With MACE-MPA-0 (machine-learned potential), we obtain for Cu2InAlO4 (space group P2/m) (at 1.5 GPa) a cell volume per atom of 12.1 Å3/atom.
Calculations on Al₅Ga₃PAs₇ (space group R3m) with GGA-PBEsol yield a cell volume per atom of 22.5 Å3/atom.
With MACE-MPA-0 (machine-learned potential), we obtain for NaInSnTe4 (space group I-4) a cell volume per atom of 38.8 Å3/atom.
Calculations on BeHg₃CdSe₅ (space group Imm2) with PET-MAD-S 1.6 (machine-learned potential) yield a cell volume per atom of 26.6 Å3/atom.
Calculations on Mo₄S₃ (space group R3̄m) with r2SCAN+rVV10 yield a cell volume per atom of 15.9 Å3/atom.
With rev-vdW-DF2, we obtain for VZr₂S₄Se₂ (space group P3m1) (at 6 GPa) a cell volume per atom of 19.5 Å3/atom.
With MACE-MPA-0 (machine-learned potential), we obtain for GaNiZr (space group P6̄2m) a cell volume per atom of 15.8 Å3/atom.
Calculations on Ni₅Co₄Cu₃ (space group Pmm2) with PET-OMat-S (machine-learned potential) yield a cell volume per atom of 11.1 Å3/atom.
With r2SCAN+D3(BJ), we obtain for VWMo₂Se₅Te₃ (space group Pm) a cell volume per atom of 22.3 Å3/atom.
With DFT-LDA, we obtain for Al₄NiCo₂Ir (space group R3̄m) a cell volume per atom of 11.7 Å3/atom.
With DFT-LDA, we obtain for GaCoRuTa (space group F4̄3m) (-2% biaxial strain in the (111) plane) a cell volume per atom of 13.0 Å3/atom.
Calculations on Tl₂WOF₅ (space group I4mm) with PET-OMat-S (machine-learned potential) yield a cell volume per atom of 20.7 Å3/atom.
With rev-vdW-DF2, we obtain for NiPt₃S₈ (space group R3̄m) (+2.4% biaxial strain in the (10-10) plane) a cell volume per atom of 20.0 Å3/atom.
Calculations on half-Heusler NiLuSb (space group F4̄3m) with r²SCAN yield a cell volume per atom of 20.2 Å3/atom. As measured, it has a volume of 20.04 Å³/atom (diffraction).
With PET-OMat-S (machine-learned potential), we obtain for InRhCe (space group P6̄2m) a cell volume per atom of 22.1 Å3/atom.
Calculations on W₄BC (space group P2/c) (-0.75% biaxial strain in the (100) plane) with CHGNet 0.3.0 (machine-learned potential) yield a cell volume per atom of 13.0 Å3/atom.